Calculated properties

MgAgSeSO6 in Cm by HSE06 -> mean atomic volume 14 A^3/atom
Al2SSe2 in Cc by r²SCAN -> ρ_calc 3.325 g/cm³, cell length a 11.65 Å, b-axis lattice constant 6.643 Å, unit-cell parameter c 7.361 Å, β angle of the conventional unit cell 121.2 °, mean distance d_avg of the 4 nearest atoms from the Al site 2.371 Å
Al6P5As in P-4m2, under uniaxial strain of -1.6% in the [001] direction by PET-MAD-S 1.6 (machine-learned potential) -> directionally averaged lattice thermal conductivity κL at 300 K 57.24 W/(m·K), κL perpendicular to c at 300 K 67.12 W/(m·K), κL,c(300 K) 37.49 W/(m·K), direction-averaged lattice contribution to the thermal conductivity at 300 K with every element isotopically pure 57.24 W/(m·K)
Ge2PtS2Te in P3m1 by HSEsol+SOC -> mean atomic volume 19 A^3/atom
Ti6GaO in R-3 by HSE06 (remark: doubtful: it includes the strain energy of another functional's geometry) -> formation energy per atom -0.9 eV/atom
LaPtSbO6 in P312 by GW (G0W0 from HSE06) -> computed bandgap energy 5.0 eV
Hf2Au2CuZnAl2 in P-4m2 by r²SCAN -> formation energy per atom -0.4 eV/atom
CaAlSnGe2 in Cm by HSE06 -> mean atomic volume 24 A^3/atom
SrPb5Te6 in C2/m, pressure: 1.5 GPa by HSE06 (remark: without LO-TO splitting) -> maximum zone-center phonon frequency (no LO-TO splitting) 131 cm⁻¹
TiZnAl in P-6m2 by SevenNet-l3i5 (machine-learned potential) -> mean atomic volume 16 A^3/atom
Ti3Se4Te2 in P3m1, in the unit cell of Hf3Se4Te2 by r²SCAN+D3(BJ) (remark: doubtful: the average over energy may be far from the value at the Fermi level itself, and can even change the other way) -> density of states within about 0.2 eV of the Fermi energy 0.364 states/eV per atom
CsNaMgO2 in C2/c by rev-vdW-DF2+U -> average electron effective mass 0.33 m_0
Ga2Al2B3As7 in I-4m2 by r²SCAN -> lowest zone-center optical phonon frequency (negative if imaginary) 58.80 cm⁻¹, directionally averaged lattice thermal conductivity κL at 300 K 39.38 W/(m·K), κL perpendicular to c at 300 K 47.73 W/(m·K), direction-averaged lattice contribution to the thermal conductivity at 300 K with every element isotopically pure 40.75 W/(m·K)
MgPb2SnS4 in P2/m, -1.2% uniaxial strain along [100] by LDA -> mean atomic volume 23 A^3/atom
CuAg3 in Pm-3m by PBEsol+SOC -> computed bandgap energy 0.0 eV
In in Cmcm by r²SCAN -> density of states within about 0.4 eV of the Fermi energy 0.455 states/eV per atom, ħω_p (directional average) 10.26 eV, ρ × λ (directional average) 7.363 10⁻¹⁶ Ω m² [observed: In (I4/mmm): plasma energy = 10.9 eV (unrestricted Drude plus two-Lorentz fit)]